Benchmark for Dy2S3 (Pnma)

Volume
- calculated, LDA: 20.07 Å³/atom
- calculated, LAK: 22.17 Å³/atom
- calculated, PBEsol: 20.63 Å³/atom
- calculated, HSE06+D3: 20.38 Å³/atom
- calculated, HSEsol: 20.72 Å³/atom
- calculated, vdW-DF3-opt2: 21.01 Å³/atom
- calculated, PBE0: 21.36 Å³/atom
- calculated, HSE06: 21.35 Å³/atom
- calculated, AM05: 20.7 Å³/atom
- calculated, PBE: 21.62 Å³/atom
- calculated, r2SCAN+D4: 21.23 Å³/atom
- calculated, revTPSS: 21.24 Å³/atom
- calculated, r2SCAN+rVV10: 21.18 Å³/atom
- calculated, r2SCAN: 21.45 Å³/atom
- expt.: 21.38 Å³/atom (diffraction)
- expt.: 21.40 Å³/atom (diffraction)